DFT results

Crystal & Symmetry & Case & Functional & Result & experiment \\
\hline
HfRu$_{2}$Y & P4/mmm & - & PBE & lattice constant a 3.303 Å; c 6.723 Å; ρ 10.63 g cm⁻³; mean nearest-neighbour (NN) spacing 2.841 Å; minimum first-shell distance around Y 2.957 Å; maximum distance from Y to its first-shell neighbors 3.361 Å & - \\
Zr12MnCoTe4 & P-62m & +1% biaxial strain in the (0001) plane & LDA & lattice constant a 7.756 Å; c 7.016 Å; ρ 7.809 g cm⁻³; mean nearest-neighbour (NN) spacing 2.768 Å; minimum first-shell distance around Mn 2.552 Å; maximum distance from Mn to its first-shell neighbors 2.552 Å & - \\
natalyite (NaO$_{6}$Si$_{2}$V) & - & - & PBE+U & lattice constant a 9.806 Å; b-axis length 8.871 Å; c 5.380 Å; lattice parameter β (conventional cell) 106.9 deg & a = 9.634, b = 8.741, c = 5.296 Å (on the paper's own axes) \\
ordered PtGe$_{0.5}$Si$_{0.5}$ & Pmn2$_{1}$ & (001) plane strained biaxially by +3% & PBE & lattice constant a 3.765 Å; b-axis length 5.978 Å; c 5.898 Å; ρ 12.28 g cm⁻³; mean nearest-neighbour (NN) spacing 2.486 Å; minimum first-shell distance around Si 2.438 Å & - \\
Ta$_{2}$W$_{3}$ & Fmmm & - & PBEsol & lattice constant a 3.188 Å; b-axis length 4.554 Å; c 22.52 Å; ρ 18.56 g cm⁻³; mean nearest-neighbour (NN) spacing 2.741 Å; minimum first-shell distance around Ta 2.771 Å & - \\
ordered Sn$_{0.8}$Ge$_{0.2}$Se$_{0.2}$Te$_{0.8}$ & R3m & (0001) plane strained biaxially by +2.4% & PBEsol & lattice constant a 4.442 Å; c 52.25 Å; ρ 6.344 g cm⁻³; mean nearest-neighbour (NN) spacing 3.026 Å; minimum first-shell distance around Ge 2.956 Å; maximum distance from Ge to its first-shell neighbors 2.992 Å & - \\
Ag$_{2}$MnO$_{4}$Sn & Pc & - & PBE+U & lattice constant a 5.853 Å; b-axis length 6.012 Å; c 9.379 Å; lattice parameter β (conventional cell) 128.1 deg & - \\
LiCdPO4 & Pnma & - & PBEsol & lattice constant a 10.76 Å; b-axis length 6.288 Å; c 4.791 Å; ρ 4.390 g cm⁻³; mean nearest-neighbour (NN) spacing 1.726 Å; minimum first-shell distance around O 1.533 Å & - \\
ordered As$_{2}$Se$_{0.5}$S$_{0.5}$ & Pc & under 1 GPa & r2SCAN+D3(BJ) & lattice constant a 6.348 Å; b-axis length 10.61 Å; c 3.861 Å; ρ 5.302 g cm⁻³; mean nearest-neighbour (NN) spacing 2.354 Å; minimum first-shell distance around S 2.228 Å & - \\
ordered Mg$_{7}$Al$_{0.5}$Ga$_{0.5}$ & Amm2 & - & PBEsol & lattice constant a 10.10 Å; b-axis length 6.287 Å; c 10.83 Å; ρ 2.110 g cm⁻³; mean nearest-neighbour (NN) spacing 3.061 Å; minimum first-shell distance around Ga 3.025 Å & - \\
Nd3NiAlS7 & P63 & - & PBE & lattice constant a 9.859 Å; c 6.224 Å & - \\
Ir5Ni3Ge4 & Pmm2 & at 4 GPa & PBEsol & lattice constant a 3.964 Å; b-axis length 5.289 Å; c 7.564 Å; ρ 14.95 g cm⁻³; mean nearest-neighbour (NN) spacing 2.438 Å; minimum first-shell distance around Ni 2.305 Å & - \\